DFT results

1. Ba$_{5}$Nb$_{5}$O$_{14}$ (space group P2/m, #10): r2SCAN meta-GGA volume 14.3 Å³ per atom
2. NaCuCrCl$_{6}$ (space group C2, #5): r2SCAN+U volume 22.6 Å³ per atom
3. Cs$_{2}$PtF$_{6}$ (space group P$\bar{3}$m1, #164): r2SCAN meta-GGA volume 18.7 Å³ per atom
4. C$_{26}$H$_{22}$O$_{10}$ (space group P$\bar{1}$, #2): r2SCAN+rVV10 volume 9.6 Å³ per atom
5. CaZn$_{3}$F$_{8}$ (space group Cm, #8): r2SCAN meta-GGA volume 13.1 Å³ per atom
6. Am$_{2}$CmN$_{3}$ (space group P$\bar{3}$m1, #164): r2SCAN meta-GGA volume 15.7 Å³ per atom
7. Y$_{5}$Sc$_{3}$ (space group P4mm, #99): r2SCAN meta-GGA volume 30.2 Å³ per atom
8. SrSnO$_{3}$ (space group P2$_{1}$/c, #14): r2SCAN meta-GGA volume 14.0 Å³ per atom; vs experiment: SrSnO3 (Pnma): volume 13.07 Å³/atom (diffraction)